Simulation summary

ScInAl2N4 (R-3m), at 5 GPa
functional: r2SCAN
volume per atom: 9.9 Å^3/atom

TaNb2P3 (Imm2)
functional: optB88-vdW
volume per atom: 16.2 Å^3/atom

KInC2O6 (R-3), (0001) in-plane biaxial strain of +1.6%
functional: PET-MAD-S 1.6 (machine-learned potential)
volume per atom: 13.3 Å^3/atom

HfPb2GeO8 (Cmm2)
functional: optPBE-vdW
volume per atom: 12.9 Å^3/atom

V9TiRe2 (Cmmm)
functional: HSE06
volume per atom: 13.5 Å^3/atom

B2 PdCu (Pm-3m)
functional: HSE06
volume per atom: 13.5 Å^3/atom
observed: volume = 13.34 Å³/atom (diffraction)

BeMgSe2 (P-4m2)
functional: r2SCAN+D4
volume per atom: 21.3 Å^3/atom

ordered TiTa0.5Nb0.5Ru2 (P4/mmm)
functional: rev-vdW-DF2
volume per atom: 15.1 Å^3/atom